First-principles data

When Ta12W [No. 166] is calculated with DFT (r2SCAN), the mean imaginary part of the interband dielectric function from 800 to 2500 nm is 44. We ran DFT (r2SCAN) on GdMgAg [P-62m] and found that its mean net atomic charge of Gd from Bader analysis is 1.32 e, its mean net atomic charge of Mg from Bader analysis is 1.22 e and its mean net atomic charge of Ag from Bader analysis is -2.54 e. When Bi2Sn2Te5 [No. 164] is calculated with r2SCAN+rVV10, the DOS effective mass md* of the conduction band is 0.49 m_0, the NC (300 K) is 8.5e+18 per cm³, the ΔE to next CB is 0.12 eV, the hole effective mass is 0.31 m_0, the hole density-of-states effective mass is 0.35 m_0 and the effective valence band density of states (300 K) is 5.1e+18 per cm³. When CoGe4La2Ni3 [No. 115] is calculated with DFT (r2SCAN), the magnetic moment per atom is 0.0 μB per atom. When Cu4In2MnSc [No. 123] is calculated with DFT (r2SCAN), the calculated band gap is 0.0 eV. When C4H18B12 [C2/c] is calculated with r2SCAN+rVV10, the mean atomic volume is 8 A^3/atom. When C4H18B12 (C2/c) is measured, the volume is 9.13 Å³/atom (296 K, diffraction). When Ga4In3Pd4 [No. 71] is calculated with DFT (r2SCAN), the ε′(633 nm) is -10 and the imaginary part of the dielectric function at 633 nm is 16. We ran DFT (r2SCAN) on La2Pd4Sb3Zn [No. 115] and found that its ε′(633 nm) is 1.5 and its imaginary part of the dielectric function at 633 nm is 14.